DFT results

When Al7P2As5 (space group R3m, rhombohedral) is calculated with GGA-PBE (remark: without LO-TO splitting), the ω_max(Γ) is 440 cm⁻¹.

We ran LDA on PbCdSe2 (space group R-3m) (remark: without LO-TO splitting) and found that its ω_max(Γ) is 160 cm⁻¹.

We ran GGA-PBE on γ-magnesium hydride (remark: without LO-TO splitting) and found that its ω_max(Γ) is 1457 cm⁻¹.

We ran GGA-PBEsol on inverse perovskite Ti3AlN (under 6 GPa pressure) (remark: without LO-TO splitting) and found that its ω_max(Γ) is 688 cm⁻¹.

We ran GGA-PBEsol on rock-salt SrO (space group Fm-3m) (-1% uniaxial strain along [001]) (remark: without LO-TO splitting) and found that its ω_max(Γ) is 231 cm⁻¹. In the lab, unstrained SrO (Fm-3m) shows a highest zone-centre phonon of 224 cm⁻¹.

We ran MACE-MPA-0 (machine-learned potential) on NaLiTa2S6 (space group Cmmm) (remark: without LO-TO splitting) and found that its ω_max(Γ) is 402 cm⁻¹.

When rhombohedral lanthanum aluminate ((11-20) in-plane biaxial strain of +1%) is calculated with LDA (remark: without LO-TO splitting), the ω_max(Γ) is 763 cm⁻¹.

We ran GGA-PBE on cubic gallium nitride ((110) in-plane biaxial strain of -2.4%) (remark: without LO-TO splitting) and found that its ω_max(Γ) is 552 cm⁻¹. When unstrained GaN (F-43m) is measured, the highest zone-centre phonon is 552 cm⁻¹.

When WPt (space group P4/mmm, tetragonal) (under uniaxial strain of -3% in the [110] direction) is calculated with GGA-PBE (remark: without LO-TO splitting), the ω_max(Γ) is 162 cm⁻¹.

We ran GGA-PBE on LiIrAl2 (space group Fm-3m, cubic) (constrained to the LiIrGa2 lattice) (remark: without LO-TO splitting) and found that its ω_max(Γ) is 422 cm⁻¹.

We ran PET-MAD-S 1.6 (machine-learned potential) on Ti2P4S (space group P-6m2, hexagonal) (remark: without LO-TO splitting) and found that its ω_max(Γ) is 466 cm⁻¹.

We ran PET-OMat-S (machine-learned potential) on Ag2Se (silver selenide) (space group I4/mmm, tetragonal) ((001) in-plane biaxial strain of -0.5%) (remark: without LO-TO splitting) and found that its ω_max(Γ) is 68 cm⁻¹.